Ba5SrTi4O14 (space group #38)
functional: DFT (PBEsol)
atomic volume: 13.8 Å^3/atom

C4H12Br4CuN2 (space group #15), at 12 gigapascals
functional: rVV10
remark: without LO-TO splitting
maximum zone-center phonon frequency (no LO-TO splitting): 3153 1/cm

VGaO3 (space group P63/mmc)
functional: DFT (PBEsol)
near-Fermi-level density of states (DOS, window half-width ≈ 0.2 eV): 0.927 states/eV per atom
spin polarization near the Fermi level: 99.98 %
maximum local spin moment: 1.875 Bohr magnetons

C32H16O6 (space group #14), at 3 gigapascals
functional: PET-OMAD-S+D3(BJ) (machine-learned potential)
atomic volume: 8.5 Å^3/atom
lab value: C32H16O6 (P21/c) at ambient pressure: volume 10.56 Å³/atom (diffraction)

WPtNi2Ge2 (space group P4mm)
functional: DFT (PBEsol)
atomic volume: 13.5 Å^3/atom

CrCu2 (space group #139)
functional: DFT (r2SCAN)
remark: not the ground state; doubtful
bulk elastic modulus: 199 GPa

Mn5Ga (space group #65), -0.5% isotropic strain within the (001) plane
functional: DFT (PBEsol)
lattice parameter along the a axis: 3.798 angstrom
b: 9.109 angstrom
c-axis lattice parameter: 3.831 angstrom
ρ_calc: 8.631 g/cm³
average nearest-neighbor distance ⟨d_NN⟩: 2.374 angstrom
shortest Ga–X distance (X in the first shell): 2.495 angstrom

KO (space group #64), -0.75% uniaxial deformation along [100]
functional: hybrid DFT (HSE06)
atomic volume: 19.1 Å^3/atom
lab value: unstrained KO (Cmce): volume 19.10 Å³/atom (diffraction)

BaPbTi2O6 (space group Amm2), +1.6% uniaxial strain along [010]
functional: DFT (r2SCAN)
longest O bond length in the first coordination shell: 1.987 angstrom
mean lateral strain ε_lat: -0.204 %

BaSrSbI (space group #160)
functional: DFT (PBEsol)
atomic volume: 41.0 Å^3/atom

LiHS (space group #26)
functional: WC
atomic volume: 15.3 Å^3/atom
lab value: volume 15.81 Å³/atom (diffraction)

Sr3Pb5O8 (space group #107), cell parameters taken from Ba3Pb5O8
functional: DFT (PBEsol)
median photon energy of the optical transitions: 4.708 eV